* La2Y2GePTe2 in Cmmm, #65, (3+3) SL: r2SCAN mean distance from Y to its 6 nearest neighbours 3.042 Å
* TiPdGe in Pnma, #62: PBEsol volume 15.2 Å³ per atom [experimental value: TiPdGe (P-62m): volume = 15.52 Å³/atom (293 K, diffraction)]